{"compound": "ZrV2O7", "space_group": "Pa-3", "method": "r2SCAN meta-GGA", "highest vibration at Γ, without the longitudinal shift [cm⁻¹]": 1046, "strongest Raman line between 120 and 400 cm⁻¹ [cm⁻¹]": 377, "scattering efficiency of the strongest Raman line between 120 and 400 cm⁻¹ [10⁻⁹ per cm and steradian]": 140.9, "share of the strongest Raman line between 120 and 400 cm⁻¹ in the spectrum's area [%]": 8, "scattering efficiency of all the Raman lines between 120 and 400 cm⁻¹, longitudinal ones aside [10⁻⁹ per cm and steradian]": 397.1, "observed": "highest zone-centre phonon 1023 cm⁻¹ (powder, 295 K, Raman)"}
{"compound": "ScZr4Os5", "space_group": "P4/m", "system": "(111) surface", "method": "r2SCAN meta-GGA", "surface energy [J/m2]": 2.9}
{"compound": "Hf2Nb", "space_group": "P-3m1", "method": "r2SCAN meta-GGA", "volume [Å³/atom]": 21}
{"compound": "MgCdInAsSe2", "space_group": "P3m1", "method": "r2SCAN meta-GGA", "formation energy [eV/atom]": -0.9}
{"compound": "thortveitite-type Sc2Si2O7", "method": "r²SCAN, at 300 K with vibrations", "volume at 300 K with vibrations by r2SCAN [Å³ per atom]": 11.59, "observed": "volume 11.47 Å³/atom (diffraction)"}
{"compound": "Cu2B2SeS3", "space_group": "C2", "method": "r2SCAN meta-GGA", "largest coupling of a longitudinal thickness vibration [%]": 0.1, "largest longitudinal piezoelectric strain coefficient [pC/N]": 0.8, "largest longitudinal piezoelectric stress coefficient [C/m²]": 0.13, "largest transverse coefficient e31,f of a clamped film [C/m²]": 0.22, "largest longitudinal piezoelectric voltage coefficient [mV m/N]": 9.1, "largest harvesting figure e31,f²/ε [GPa]": 0.6}
{"compound": "AgInS2", "space_group": "P-4m2", "method": "r²SCAN+rVV10", "magnetic moment [μB/atom]": 0.0}
{"compound": "CrSi2O5", "space_group": "Pnma", "method": "r2SCAN meta-GGA", "shear modulus [GPa]": 19, "Young's modulus [GPa]": 38}
{"compound": "tetragonal zircon BiVO4", "method": "r²SCAN+rVV10", "volume [Å³/atom]": 14, "observed": "volume 14.63 Å³/atom (diffraction)"}
{"compound": "AgZnIn4", "space_group": "P4/nbm", "method": "r2SCAN meta-GGA", "ratio of the second-greatest to the greatest of the three principal plasma energies": 1, "share of sunlight that a flat surface absorbs [%]": 13, "transmittance of daylight through a film 10 nm thick [%]": 15, "plasmonic quality −ε1/ε2 at 633 nm": 2.04, "reflectance at 633 nm [%]": 87, "contrast of the reflectance between polarisations at 633 nm [points]": 0}
{"compound": "AgSbO3", "space_group": "F-43m", "method": "r²SCAN, harmonic", "lowest optical phonon at Γ (negative if imaginary) by r2SCAN [cm⁻¹]": 48, "highest phonon at Γ without the LO shift by r2SCAN [cm⁻¹]": 825, "lowest phonon among the waves that double the cell (negative if imaginary) by r2SCAN [cm⁻¹]": 8, "most imaginary phonon (negative, or 0 if there is none) by r2SCAN [cm⁻¹]": 0, "top of the phonon spectrum by r2SCAN [cm⁻¹]": 845, "mean phonon frequency by r2SCAN [cm⁻¹]": 331}
{"compound": "Ta2NbB2 (111) surface", "space_group": "Cmmm", "method": "r2SCAN meta-GGA", "work function [eV]": 4.3}
{"compound": "Cs3Al3OSe4S", "space_group": "P-1", "method": "r2SCAN meta-GGA", "electronic permittivity by r2SCAN": 3.33}
{"compound": "ZnGa2GeP4", "space_group": "I-42m", "method": "HSE06 hybrid DFT", "calculated least direct gap [eV]": 2.17, "calculated band gap with spin-orbit coupling [eV]": 2.07, "density [g/cm³]": 4.11, "energy above competing phases [meV/atom]": 2}
{"compound": "Mg2Mn(CN2)3", "space_group": "P-3m1", "system": "temperature: 300, mass of: Mg, mass: 54.9", "method": "Boltzmann equation in r²SCAN, with Mg's mass set to 54.9", "remark": "without scattering by spins", "mean lattice thermal conductivity at 300 K by the Boltzmann equation in r2SCAN, with one element's mass changed [W/(m K)]": 10.60, "lattice thermal conductivity in its best direction at 300 K by the Boltzmann equation in r2SCAN, with one element's mass changed [W/(m K)]": 10.98, "lattice thermal conductivity in its worst direction at 300 K by the Boltzmann equation in r2SCAN, with one element's mass changed [W/(m K)]": 9.84, "ratio of the best direction's lattice thermal conductivity to the worst's at 300 K by the Boltzmann equation in r2SCAN, with one element's mass changed": 1.12, "mean lattice thermal conductivity with one isotope of each element at 300 K by the Boltzmann equation in r2SCAN, with one element's mass changed [W/(m K)]": 10.79, "lattice thermal conductivity along a at 300 K by the Boltzmann equation in r2SCAN, with one element's mass changed [W/(m K)]": 10.98}
{"compound": "Be2Si5H10", "space_group": "P-1", "method": "HSE06 hybrid DFT", "calculated least direct gap [eV]": 3.42}
{"compound": "MgSn2O5", "space_group": "Cc", "method": "HSE06 hybrid DFT", "magnetic moment [μB/atom]": 0.0}
{"compound": "MnAg2", "space_group": "I4/mmm", "method": "r2SCAN meta-GGA", "largest atomic moment [μB]": 4.19, "magnetisation [T]": 0.98, "size of the spin polarisation at Fermi level [%]": 23, "lead of parallel spins over the best other order [meV per magnetic atom]": 14}
{"compound": "Ti5NbTe2 (201) surface", "space_group": "P-4m2", "method": "r²SCAN+rVV10", "surface energy [J/m2]": 1.7}
{"compound": "NbMoO4", "space_group": "P-421m", "method": "r²SCAN+U", "volume [Å³/atom]": 12}
{"compound": "MgTi5N6", "space_group": "C2/m", "method": "r²SCAN, from the optical spectrum", "plasma energy of the free electrons [eV]": 5.18}
{"compound": "TaV3O10", "space_group": "P4/n", "method": "r²SCAN+rVV10", "static dielectric constant": 56}
{"compound": "InAlSb2", "space_group": "I-42d", "method": "r2SCAN meta-GGA", "electronic permittivity": 12.02}
{"compound": "Li2CdGeS4", "space_group": "I-42m", "method": "r2SCAN meta-GGA", "formation energy [eV/atom]": -1.0}